Calculated properties

Task: estimate the MEAM (force field) result for the (010) surface of NiCu2 (Immm) (9.0 Å film).
Answer: surface energy γ 1.5 J m-2

Task: estimate the DFT-PBEsol result for Fe2GeS2Se (Pc).
Answer: atomic volume 14 Å³ per atom

Q: What does DFT-PBEsol give for rutile ruthenium dioxide?
A: The ΔE$_{f}$ is -1.2 eV per atom.
Measurements on it find a formation enthalpy of -72 kcal/mol (298 K).

Q: What does PBE+D3(BJ) give for a free-standing 2D crystal of MoReS$_{4}$ (Pm) (N = 4 layers)?
A: The WF is 4.4 eV.

Q: What does PET-OMat-S+D3(BJ) (machine-learned potential) give for CdHg$_{2}$S$_{3}$ (Cmc2$_{1}$)?
A: The atomic volume is 26 Å³ per atom.

Q: What does DFT-PBE give for a free-standing 2D crystal of V$_{3}$CrO$_{4}$Br$_{4}$ (remark: doubtful)?
A: The net magnetization is 0.8 μB/atom.

Task: estimate the DFT-PBEsol result for a sheet of Mo3ReS5Te3 (Cm) (2 layers) (remark: doubtful).
Answer: WF 4.7 eV

Task: estimate the HSEsol result for the (100) face of Li$_{3}$Cl$_{2}$I (I4/mmm) (d$_{slab}$ = 11.6 Å).
Answer: calculated E$_{g}$^dir 4.156 eV

Q: What does DFT (LDA) give for CaAg (R-3m)?
A: The atomic volume is 23 Å³ per atom.
As measured, CaAg (Cmcm) has a volume of 27.05 Å³/atom (diffraction).

Q: What does DFT-PBE give for ordered Si$_{0.625}$Ge$_{0.375}$ (P$\bar{4}$3m)?
A: The bulk modulus B$_{0}$ is 78 GPa.

Task: estimate the DFT-PBEsol result for the (100) face of Co$_{2}$NiSi$_{6}$ (I4/mmm) (d$_{slab}$ = 3.8 Å).
Answer: surface energy γ 1.8 J m-2

Task: estimate the DFT (r2SCAN) result for the (11-20) surface of Tl2VCS (P-6m2) (6.9 Å film) (remark: doubtful: it includes the strain energy of another functional's geometry).
Answer: surface energy γ 0.3 J m-2

Q: What does DFT-PBEsol give for MoSiC$_{2}$ (P6$_{3}$mc)?
A: The unit cell dimension a is 3.092 angstrom, the c-axis length is 11.10 angstrom, the crystallographic density D$_{x}$ is 5.348 g/cm3, the ⟨d$_{NN}$⟩ is 1.926 angstrom and the shortest interatomic distance is 1.875 angstrom.

Task: estimate the optB88-vdW result for the (001) surface of orthorhombic PtSi (Pnma) (6.0 Å film) (remark: doubtful: it includes the strain energy of another functional's geometry).
Answer: surface energy γ 1.5 J m-2

Task: estimate the r2SCAN+D3(BJ) result for a free-standing 2D crystal of WMoS$_{2}$Se$_{2}$ (Cm) (N = 3 layers).
Answer: directionally averaged hole effective mass (harmonic mean) 1.112 m₀

Q: What does hybrid DFT (HSE06) give for the (110) face of beta-mercury sulfide (F$\bar{4}$3m) (d$_{slab}$ = 10.4 Å)?
A: The ionization energy is 6.0 eV.
When HgS (phase not stated) is measured, the ionisation energy is 5.9 eV (photoelectric threshold).